Formula  Symmetry  Method  Cell volume per atom [Å³ per atom]  experimental value
Ag2HfTiO5  P1  r²SCAN  13.5  -
pyrite-type NiSe2  Pa-3  r2SCAN+rVV10  17.9  volume 17.65 Å³/atom (diffraction)
RhZn3As3  C2/m  r2SCAN+rVV10  18.3  -
Ti$_2$MoCr  F$\bar{4}$3m  r²SCAN  15.1  -
IrPtInSb  Pmn2$_1$  r²SCAN  19.9  -
ScBi$_3$As$_4$  Pmn2$_1$  r2SCAN+rVV10  25.5  -
Sr$_2$Be$_2$Si$_{15}$  R3  r²SCAN  21.0  -
lanthanum dialuminide (LaAl$_2$)  I4$_1$/amd  r²SCAN  25.7  -
Ag4Se  P-1  r2SCAN+rVV10  20.0  -
BiMo$_2$O$_7$(O$_3$)  P2$_1$/m  r2SCAN+rVV10  14.1  volume 14.95 Å³/atom (diffraction)
Ba3Ir2O9  R-3c  r²SCAN  14.6  -
sodium hexafluoroantimonate(V) (NaSbF$_6$)  P2$_1$/c  r²SCAN  16.0  NaSbF6 (Fm-3m): volume 17.13 Å³/atom (diffraction)